Computed values

Formula & Symmetry & System & experiment & Theory & Remark & Result \\
\hline
delafossite CuInO₂ & - & ε_[0001] = -3%, uniaxial & unstrained CuInO2 (3-layer polytype, R-3m): highest zone-centre phonon 678 cm⁻¹ (powder, Raman) & r2SCAN & without LO-TO splitting & highest zone-center phonon frequency 705 cm⁻¹ \\
PbLaSn2O6 & R32 & - & - & LDA & - & density of states within about 0.2 eV of the Fermi level 0.148 states/eV per atom \\
orthorhombic Ge₂N₂O & Cmc2₁ & - & - & PBE0 & - & calculated band gap 5.14 eV \\
Cr4MnFeB4 & P4/m & - & - & SevenNet-l3i5 (machine-learned potential) & - & lowest optical phonon at the zone centre (negative if imaginary) 174.9 cm⁻¹ \\
orthorhombic Sn₂ScTaO₆ & Amm2 & - & - & PBE & - & formation energy -2.34 eV per atom \\
hexagonal MoPb₂ & P6₂22 & - & - & PET-MAD-S 1.6 (machine-learned potential) & - & formation energy 0.73 eV per atom \\
PbSrZr2O6 & Cmmm & - & - & PBEsol & without LO-TO splitting & highest zone-center phonon frequency 757 cm⁻¹ \\
orthorhombic Ba₂TiPbO₆ & Amm2 & - & - & TPSS & - & calculated smallest direct gap 1.375 eV \\
trigonal InGa₄AlN₆ & P3m1 & ε_[0001] = -1%, uniaxial & - & PBE0@PBE & - & calculated smallest direct gap 2.965 eV \\
rhombohedral GaGeInO₄ & R3m & - & - & r2SCAN & doubtful: the cell is unstable against strain in DFT & elastic constant C11 160.0 GPa; elastic constant C12 83.53 GPa; elastic constant C13 61.34 GPa; elastic constant C33 80.63 GPa; elastic constant C44 -53.88 GPa \\
orthorhombic Se₂MoO₉ & Cmmm & external pressure of 9 GPa & - & PET-MAD-S 1.6 (machine-learned potential) & - & volume 12.2 Å³ per atom \\
α-quartz SiO₂ & - & - & - & PBE & doubtful & hole mass (harmonic mean over directions) 3.667 m_e \\
trigonal LiBaGaF₆ & P312 & - & - & PBE & - & formation energy -3.16 eV per atom \\
tetragonal Ge₃HfTi₂O₉ & P4/mmm & - & - & PBE & - & density 5.654 g/cm³; mean distance to the nearest neighbour 2.099 Å; lattice constant a 3.981 Å; lattice constant c 11.79 Å; mean distance from the Ge site to its 12 nearest neighbours 2.805 Å \\
HT-clinoenstatite MgSiO₃ & - & ε_[100] = -0.5%, uniaxial & unstrained MgSiO3 (R-3): highest zone-centre phonon 802 cm⁻¹ (powder, 293 K, Raman spectroscopy) & PBE & without LO-TO splitting & highest zone-center phonon frequency 1035 cm⁻¹ \\
cubic NbGe₃ & Pm3̄n & - & - & PBE & - & lattice constant a 5.177 Å; density 7.437 g/cm³; mean distance to the nearest neighbour 2.665 Å \\
tetragonal BaPbZr₂O₆ & P4/mmm & - & - & r2SCAN & - & mean electron effective mass 0.89 electron masses \\
rhombohedral Sc₆InN₇ & R3̄m & uniaxial ε_[112̄0] = -3%, ε_⊥ = 0 & - & PBEsol & - & mean distance to the nearest neighbour 2.209 Å; shortest distance from N to its first shell of neighbours 2.191 Å; longest distance from N to its first shell of neighbours 2.301 Å \\
zinc-blende BP & F-43m & -3% biaxial strain in the (111) plane & unstrained BP (F-43m): volume 11.68 Å³/atom (diffraction) & GFN1-xTB (tight binding) & - & volume 11.4 Å³ per atom \\
monoclinic BiSb & P2₁/m & - & - & PBE & - & formation energy 0.01 eV per atom \\
cubic Y₃Au₃Sb₄ & I4̄3d & +1.2% (001) biaxial strain & - & PBEsol & - & calculated band gap 0.55 eV \\
elpasolite-type Cs₂AgInF₆ & - & - & - & PBEsol & - & static dielectric constant 9.4 \\
hexagonal ordered W₀.₅Mo₀.₅SSe & P6̄m2 & ε_[11̄00] = -0.5%, uniaxial & W0.5Mo0.5SSe (alloy, P63/mmc): optical gap 1.74 eV (nanostructure, UV-Vis absorbance) & r²SCAN+rVV10 & - & calculated band gap 0.69 eV \\
Hg4SSe2Te & P3m1 & on the lattice of Cd4SSe2Te & - & PBE0 & - & calculated smallest direct gap 0.724 eV \\
hexagonal Sn₂CS & P6₃/mmc & - & - & r2SCAN & - & volume 18.1 Å³ per atom \\
trigonal K₂PtC₂ & P3̄m1 & ε_[112̄0] = +2%, uniaxial & - & r2SCAN & - & mean transverse strain -0.523 % \\
rhombohedral ordered CoGe₀.₂₅Si₀.₇₅ & R3 & +1% equibiaxial strain in (0001), other strain components zero & - & PBE & - & energy relative to the unstrained cell 3.008 meV/atom; mean in-plane stress, positive in tension 4.501 GPa \\
monoclinic GaAlO₃ & Cm & - & GaAlO3 (alloy, R-3c): band gap 6.45 eV (film, XPS energy-loss onset) & HSE06@PBE & - & calculated band gap 5.06 eV \\
trigonal YAlN₂ & P3m1 & cell parameters taken from YScN₂ & - & PBEsol & - & mean electron effective mass 0.35 electron masses \\
perovskite MgGeO₃ & - & - & - & mBJ & - & hole mass (harmonic mean over directions) 1.624 m_e \\
orthorhombic ordered Cd₀.₂Zn₀.₈O & Imm2 & - & - & PBEsol & - & volume 12.6 Å³ per atom \\
hexagonal WSeTe & P6₃mc & -0.75% (0001) biaxial strain & - & PBE+D3(BJ) & - & energy relative to the unstrained cell 1.520 meV/atom; mean in-plane stress, positive in tension -1.501 GPa \\